DFT results

GGA-PBE gives Li2 Nb1 O8 Ti3 (No. 166) a volume of 11 Å³ per atom.
SevenNet-0 (machine-learned potential) gives alpha-NaOH (Cmcm) an energy of formation of -1.4 eV per atom. When it is measured, the formation enthalpy is -425.61 kJ/mol, or -1.4704 eV/atom (298.15 K).
revTPSS gives Mg4 O5 Zn1 (No. 87) ((001) plane strained biaxially by +2%) (remark: doubtful) a hole mass (harmonic mean over directions) of 2.381 m_e.
GGA-PBEsol predicts that Ga1 In3 O6 (No. 146) has a mean electron mass of 0.16 electron masses.
r²SCAN predicts that Sc4AsN3 (Cm) has a mean distance from the Sc site to its first shell of neighbours of 2.204 Å.
SevenNet-0 (machine-learned potential) predicts that lanthanum aluminum oxide (No. 140) has a volume of 11 Å³ per atom. Experiment gives LaAlO3 (Pm-3m) a volume of 11.08 Å³/atom (diffraction).
revTPSS gives LaTaO4 (Cmc21) (remark: doubtful: it includes the strain energy of another functional's geometry) an energy of formation of -3.2 eV per atom.
PET-OMAD-S (machine-learned potential) gives Bi1 Ga3 P2 (No. 119) an energy of formation of -0.2 eV per atom.
GGA-PBE gives BC8 tin a density of states within about 0.2 eV of the Fermi level of 0.306 states/eV per atom.
MACE-MPA-0 (machine-learned potential) gives Pb6ZnTe7 (R-3m) a lowest optical phonon at the zone centre (negative if imaginary) of -37.93 cm⁻¹.
GGA-PBEsol gives Ag2 Cd1 (No. 139) ((001) plane strained biaxially by +1.5%) a strain normal to the (001) plane of -1.927 %.
GGA-PBE predicts that Ba2 O6 Ti1 Zr1 (No. 123) ((001) plane strained biaxially by -1.5%) has a hole mass (harmonic mean over directions) of 1.138 m_e.
GGA-PBEsol gives Pd1 Sc1 Sn1 (No. 216) a lowest optical phonon at the zone centre (negative if imaginary) of 154.4 cm⁻¹.
GGA-PBEsol predicts that a sheet of AlBAs2 has a mean in-plane Young's modulus of the sheet of 72.60 N/m.
rVV10 predicts that As3Ga3N4Sb2 (P3m1) (at 3 GPa) has a density of states within about 0.4 eV of the Fermi level of 0.356 states/eV per atom.
GGA-PBEsol predicts that PtCu3Al4 (P4/mmm) (-1.5% biaxial strain in the (001) plane) has a lattice constant a of 3.046 Å, a lattice constant c of 11.50 Å, a density of 7.680 g/cm³, a mean distance to the nearest neighbour of 2.577 Å, a shortest distance from Pt to its first shell of neighbours of 2.627 Å and a longest distance from Pt to its first shell of neighbours of 3.046 Å.
revPBE predicts that Au1 Pd1 (No. 166) (under biaxial strain of +3.6% in the (10-10) plane, other dimensions fixed) (remark: doubtful) has a density of states within about 0.2 eV of the Fermi level of 0.655 states/eV per atom.
DFT-LDA predicts that Be5CoO6 (Cm) (remark: not the ground state) has a volume of 7 Å³ per atom.
GGA-PBEsol predicts that Ge2 O6 Ti1 Zr1 (No. 123) (at 2 gigapascals) has a volume of 12 Å³ per atom.
HSE06@PBE gives Ge1 Si1 (No. 8) ((001) plane strained biaxially by -0.8%) a calculated band gap of 1.1 eV. When Si0.5Ge0.5 (alloy, amorphous) is measured, the optical gap is 1.45 eV (film, hydrogenated a-Si,Ge:H, about 50 at.% Ge, glow discharge, Tauc plot).
mBJ predicts that wolframite-type magnesium tungsten oxide has a mean electron mass of 2.76 electron masses.
GGA-PBE gives Rh4V3Ge6 (I4/mmm) a net moment of 0.1 μB per atom.
SevenNet-l3i5 (machine-learned potential) gives Co1 Ru5 (No. 164) an energy of formation of 0.0 eV per atom.
GGA-PBE gives C1 Mn3 Sn1 (No. 166) a net moment of 0.0 μB per atom. Experimentally, C1 Mn3 Sn1 (cubic antiperovskite, Pm-3m) has a saturation moment per atom of 0.234 μB (powder, 5 K, SQUID magnetization).
GGA-PBE predicts that Au2 Co1 Cu3 (No. 10) ((001) plane strained biaxially by +1%) has a density of states within about 0.2 eV of the Fermi level of 0.618 states/eV per atom, a spin polarisation near the Fermi level of -52.62 %, a largest spin moment on one atom of 1.662 μB, an energy relative to the unstrained cell of 2.179 meV/atom and a mean in-plane stress, positive in tension of 2.562 GPa.
r²SCAN gives 3C-silicon carbide (+2.4% uniaxial deformation along [110]) an energy relative to the unstrained cell of 8.636 meV/atom and a uniaxial stress, positive in tension of 11.05 GPa.
PW91 gives Au1 Cu1 Sn2 (No. 156) a density of states within about 0.4 eV of the Fermi level of 0.351 states/eV per atom.
PET-MAD-S 1.6 (machine-learned potential) predicts that rhombohedral barium titanium oxide (No. 160) (under biaxial strain of +1.6% in the (0001) plane, other dimensions fixed) has an energy relative to the unstrained cell of 6.077 meV/atom and a mean in-plane stress, positive in tension of 4.470 GPa.
PW91 predicts that Ge1 Sn1 (No. 216) has a volume of 30 Å³ per atom.
GGA-PBE gives WC-type tantalum mononitride a bulk modulus of 338 GPa. When TaN (P-6m2) is measured, the bulk modulus is 369 GPa (powder, synchrotron XRD in a diamond anvil cell to 41 GPa).
PW91 predicts that molybdenum phosphide (No. 187) has a density of states within about 0.2 eV of the Fermi level of 0.405 states/eV per atom and a mean Fermi velocity of 6.018 10⁵ m/s.
HSE06@PBE gives BaH2 (Pnma) a calculated band gap of 3.8 eV.